- Ru2CoNi (R-3m), -1.2% biaxial strain in the (11-20) plane: PBEsol net spin moment 0.22 μ_B/atom
- MnInF$_{4}$ (P-43m, #215): PBEsol (remark: not the ground state) net spin moment 0.71 μ_B/atom
- CoFe$_{3}$ (P4/mmm, #123): LDA net spin moment 2.21 μ_B/atom; vs measured: Fe0.75Co0.25 (alloy, Im-3m): saturation moment per atom 2.45 μB (magnetization)
- Co$_{7}$Mo$_{3}$W$_{3}$ (R3m, #160), uniaxial strain ∥ [0001]: +3%: PBEsol net spin moment 0.14 μ_B/atom
- V$_{2}$Ta$_{2}$Sr$_{5}$O$_{15}$ (P-3m1, #164): r2SCAN net spin moment 0.00 μ_B/atom
- TaFeCa$_{4}$O$_{8}$ (Cmmm, #65): PBE+U net spin moment 0.36 μ_B/atom
- RbVCl3 (P63/mmc): LDA net spin moment 0.45 μ_B/atom
- WVS2Se2 (P3m1), +3% biaxial strain in the (0001) plane, other dimensions held: LDA net spin moment 0.10 μ_B/atom
- SnNiP$_{2}$O$_{8}$ (Pmc2$_{1}$, #26): PBE+U net spin moment 0.17 μ_B/atom
- Sn$_{2}$VS$_{3}$Se$_{3}$ (P3m1, #156): PBE+D3(BJ) net spin moment 0.11 μ_B/atom
- AlNi$_{12}$Co$_{10}$C$_{6}$ (Fm-3m, #225): PBE net spin moment 0.34 μ_B/atom
- CoY$_{2}$SrO$_{5}$ (Immm, #71), AFM, alternating (110) planes: HSE06 net spin moment 0.00 μ_B/atom
- NiO, sheet, -0.8% uniaxial strain in its plane, at right angles to a shortest lattice vector: PBE net spin moment 0.58 μ_B/atom
- CoCl$_{2}$ (P-3m1, #164): LDA+U net spin moment 1.00 μ_B/atom
- CuNi$_{3}$Co$_{4}$ (Pmmm, #47), uniaxial strain ∥ [010]: -1.5%: LDA net spin moment 1.03 μ_B/atom
- PdFe (R-3m, #166), -2% equibiaxial strain in (0001): PBEsol net spin moment 1.57 μ_B/atom; vs measured: unstrained PdFe (alloy, Fm-3m): saturation moment per atom 1.685 μB (magnetic induction)
- Ti4CrAlN2 (P-6m2), +1% uniaxial strain along [0001]: PBEsol net spin moment 0.29 μ_B/atom
- W$_{5}$CrRb$_{2}$O$_{18}$ (Cmmm, #65): PBE+U net spin moment 0.08 μ_B/atom
- ordered Na$_{0.5}$Li$_{0.5}$FeO$_{2}$ (Imma, #74): r2SCAN net spin moment 0.00 μ_B/atom
- CoPd$_{3}$ (C2/c, #15): PBEsol net spin moment 0.77 μ_B/atom; vs measured: CoPd3 (phase not stated): saturation moment per atom 0.85 μB (extrapolated to 0 K and infinite field, magnetic induction)
- SmCo2Ge2 (I4/mmm): r2SCAN (remark: doubtful: the cells may be in different spin or electronic states, so their differences needn't come from the stated change) net spin moment 1.11 μ_B/atom
- Co$_{2}$Fe$_{3}$ (I4/mmm, #139): revPBE net spin moment 2.27 μ_B/atom
- MnCo$_{10}$Fe$_{3}$ (P3m1, #156): PBEsol net spin moment 1.38 μ_B/atom
- MnIn2O4 (Fd-3m): AM05+U net spin moment 0.00 μ_B/atom
- InCo$_{4}$Ge (P-6m2, #187): PW91 net spin moment 0.63 μ_B/atom
- TiMnO$_{2}$Br$_{2}$ (Pmm2, #25): vdW-DF net spin moment 0.83 μ_B/atom
- kagome LuMn6Sn6 (P6/mmm): r2SCAN net spin moment 1.07 μ_B/atom
- VAsCl (Amm2, #38): vdW-DF net spin moment 0.00 μ_B/atom
- SbVS$_{4}$ (P6$_{3}$/mmc, #194), FM ordering: vdW-DF-cx net spin moment 0.15 μ_B/atom
- SbFeCTe (Pmn21): revPBE net spin moment 0.00 μ_B/atom
- Ni$_{5}$Co$_{6}$Fe (P3m1, #156): LDA net spin moment 1.26 μ_B/atom
- TaGaMnO$_{5}$ (C2/c, #15): r2SCAN net spin moment 0.00 μ_B/atom